orthorhombic BeSiN2 by HSE03 => computed smallest direct gap 6.392 eV
hcp Pd (P63/mmc), at 4.5 GPa by SCAN => computed band gap 0.00 eV [lab value: Pd (phase not stated) at ambient pressure: band gap 0 eV (a metal, no gap)]
Co2 Pd1 Pt1 (#123) by EAM (force field) => shear modulus (Hill average) 66.23 GPa, Young's modulus (Hill average) 179.8 GPa, elastic constant C11 318.3 GPa, elastic constant C12 136.6 GPa, elastic constant C13 186.4 GPa, elastic constant C33 242.4 GPa
Ta2SSe3 (R3m), -1.5% biaxial strain in the (0001) plane by PBE+D3(BJ) => lattice constant a 6.690 Å, lattice constant c 18.70 Å, density 8.669 g/cm³, mean distance to the nearest neighbour 2.525 Å, shortest distance from S to its first shell of neighbours 2.453 Å, longest distance from S to its first shell of neighbours 2.455 Å
alpha-Fe by DFT-PBE => net moment 2.25 μB per atom [lab value: saturation moment per atom 2.2 μB (bcc)]
cubic SrHfO3 (#221), +1.6% uniaxial strain along [110] by DFT-PBE => lowest optical phonon at the zone centre (negative if imaginary) -49.22 cm⁻¹, mean electronic relative permittivity 4.365, long-wavelength refractive index (mean over directions) 2.089
Ge2 Si3 Sn1 (#156), -1% uniaxial strain along [1-100] by DFT-PBE => volume 23.7 Å³ per atom
ordered Hg0.5Zn0.5Te (#160), -1% biaxial strain in the (11-20) plane by Stillinger-Weber (force field) => volume 30.6 Å³ per atom
KAlSiO4 (P31c) by GLLB-SC (remark: doubtful) => hole mass (harmonic mean over directions) 2.694 m_e
CaBrCl (P2/m), -1.2% biaxial strain in the (001) plane by DFT-PBEsol (remark: doubtful) => hole mass (harmonic mean over directions) 1.527 m_e
rock-salt CaS (#225), at 6 GPa by PBE+D3(BJ) => volume 20.6 Å³ per atom [lab value: CaS (Fm-3m) at ambient pressure: volume 23.03 Å³/atom (diffraction)]
Ag3 Au1 (#65), +3% uniaxial strain along [001], other dimensions held by DFT-PBE (remark: doubtful) => mean Fermi velocity 11.07 10⁵ m/s, energy relative to the unstrained cell 7.773 meV/atom
Br1 Hg1 (#139), +0.8% uniaxial strain along [100] by r²SCAN+D3(BJ) => energy relative to the unstrained cell 0.008 meV/atom, uniaxial stress, positive in tension 0.018 GPa
ordered Mg0.75Zn0.25O (#156), +3% biaxial strain in the (11-20) plane by GW (G0W0 from PBEsol) => computed band gap 3.81 eV
ordered FeSe0.5S0.5 (#26) by WC => computed band gap 0.00 eV
Al1 As2 B4 N3 (#8) by rev-vdW-DF2 => energy of formation -0.33 eV per atom